DFT results

crystal & space group & method & remark & highest-frequency Γ mode without LO–TO splitting [cm^-1] & experiment \\
\hline
KSnF₃ & R-3 & SevenNet-0 (machine-learned potential) & without LO-TO splitting & 386 & - \\
Hf₂FeCu & Fm-3m & GGA-PBEsol & without LO-TO splitting & 177 & - \\
La₆In₂Al & P-62m & PET-MAD-S 1.6 (machine-learned potential) & without LO-TO splitting & 239 & - \\
Ba2Sr8Mg & C2/m & PET-MAD-S 1.6 (machine-learned potential) & without LO-TO splitting & 106 & - \\
AuAg₄In & C2/m & GGA-PBEsol & without LO-TO splitting & 162 & - \\
Zn4Al3 & P63/m & SevenNet-l3i5 (machine-learned potential) & without LO-TO splitting & 288 & - \\
Ba₂In₆Sn & P-3m1 & PET-OMat-S (machine-learned potential) & without LO-TO splitting & 123 & - \\
Hf₃TiS₈ & R-3m & PET-OMat-S+D3(BJ) (machine-learned potential) & without LO-TO splitting & 340 & - \\
Ta₃WMo & C2/m & GGA-PBEsol & without LO-TO splitting & 232 & - \\
CoPt₂Ni & Pmm2 & PET-OMat-S (machine-learned potential) & without LO-TO splitting & 216 & - \\
Sr₂ZnNAs & P2₁/m & GGA-PBEsol & without LO-TO splitting & 594 & - \\
BaSn₂Ge₂ & I4/mmm & GGA-PBEsol & without LO-TO splitting & 143 & - \\
BaAg₂AlSe₄ & I222 & GGA-PBEsol & without LO-TO splitting & 348 & - \\
BaIr₂In₅ & Immm & GGA-PBEsol & without LO-TO splitting & 239 & - \\
PdAsO₄ & I4₁md & GGA-PBEsol & without LO-TO splitting & 678 & - \\
Ga₂Al₂PSb₃ & Cm & GGA-PBEsol & without LO-TO splitting & 358 & - \\
MgZrIrIn & F-43m & MACE-MPA-0 (machine-learned potential) & without LO-TO splitting & 290 & - \\
BiSbTe3 & Pmn21 & rVV10 & without LO-TO splitting & 153 & BiSbTe3 (alloy, R-3m): highest zone-centre phonon 155.5 cm⁻¹ (Raman) \\
In2SSeTe & Cm & rVV10 & without LO-TO splitting & 233 & - \\
CdHgSSe & Pmn2₁ & PET-OMAD-S (machine-learned potential) & without LO-TO splitting & 280 & - \\
BaZnGa & P6₃/mmc & PET-OMat-S (machine-learned potential) & without LO-TO splitting & 168 & - \\
Mg₃Y₃CuGe₂ & P-62m & GGA-PBEsol & without LO-TO splitting & 298 & - \\
Cr3CoTe8 & C2/m & rVV10 & without LO-TO splitting & 221 & - \\
SrMoNiP₂ & I-4m2 & GGA-PBEsol & without LO-TO splitting & 420 & - \\